Computed values

Task: estimate the HSEsol result for TiGeO4 (No. 113).
Answer: theoretical minimum vertical band gap 3.126 eV

Q: What does LDA give for intermetallic MnCo6 (No. 63) (remark: doubtful: it includes the strain energy of another functional's geometry)?
A: The ΔH_f is 0.22 eV per atom.

Q: What does PBEsol give for B2 nickel monoaluminide?
A: The volume per atom is 11.7 Å^3/atom.
In experiments on NiAl (Pm-3m), the volume is 11.96 Å³/atom (diffraction).

Task: estimate the PBE+D3(BJ) result for the vanadium tungsten niobium sulfide VW2NbS8 (No. 25) (under uniaxial strain of -1% in the [100] direction).
Answer: volume per atom 17.4 Å^3/atom